Computed values

Task: estimate the SOGGA result for Hf2Ga3 (Cmcm).
Answer: average DOS within approximately ±0.2 eV of the Fermi level 0.351 states/eV per atom

Q: What does PBEsol give for Au4Ga3Bi3 (P3m1) (constrained to the Au4Ga3Sb3 lattice)?
A: The average DOS within approximately ±0.2 eV of the Fermi level is 0.359 states/eV per atom, the polycrystalline shear modulus in the Voigt-Reuss-Hill approximation is 14.31 GPa, the polycrystalline Young's modulus (Hill) is 41.16 GPa, the C11 is 132.6 GPa, the C12 is 104.4 GPa and the C13 is 95.14 GPa.

Task: estimate the r2SCAN+SOC result for Rh2Al2Sn (P-3m1).
Answer: average DOS within approximately ±0.2 eV of the Fermi level 0.409 states/eV per atom

Q: What does HSE06 give for MgPd5Al4 (P4/mmm)?
A: The average DOS within approximately ±0.2 eV of the Fermi level is 0.269 states/eV per atom.

Task: estimate the r²SCAN result for Fe3Sn (P63/mmc) (+1% biaxial strain in the (10-10) plane).
Answer: average DOS within approximately ±0.2 eV of the Fermi level 0.513 states/eV per atom, degree of spin polarisation around E_F -32.65 % and max. atomic spin moment m_s 2.809 Bohr magnetons
In experiments on unstrained Fe3Sn (P63/mmc), the ordered moment is 2.2 μB (for Fe, saturation magnetisation).

Q: What does HSE06 give for Ru3CoNiAl5 (P4mm)?
A: The average DOS within approximately ±0.2 eV of the Fermi level is 0.289 states/eV per atom.

Task: estimate the r²SCAN result for CrV3P4 (Pm) (biaxially strained by +2% in the (001) plane).
Answer: average DOS within approximately ±0.2 eV of the Fermi level 0.542 states/eV per atom and avg. in-plane stress (+ = tension) 4.813 GPa

Task: estimate the r²SCAN result for Y2FeC2 (C2/m).
Answer: average DOS within approximately ±0.2 eV of the Fermi level 0.553 states/eV per atom, degree of spin polarisation around E_F -11.28 % and max. atomic spin moment m_s 1.412 Bohr magnetons

Q: What does HSE06 give for Mg2Ge3 (C2/m)?
A: The average DOS within approximately ±0.2 eV of the Fermi level is 0.306 states/eV per atom.

Task: estimate the r²SCAN result for Sr2ZrTaO6 (Fm-3m) ([110] axis strained uniaxially by -1%).
Answer: average DOS within approximately ±0.2 eV of the Fermi level 0.196 states/eV per atom, strain energy E_s 0.812 meV per atom and uniaxial normal stress (compression negative) -1.897 GPa

Q: What does MVS give for MoNi7 (P-6m2) (-0.5% biaxial strain in the (0001) plane)?
A: The average DOS within approximately ±0.2 eV of the Fermi level is 1.069 states/eV per atom.

Q: What does LDA give for Ba2RhAu (R3m)?
A: The average DOS within approximately ±0.2 eV of the Fermi level is 0.855 states/eV per atom.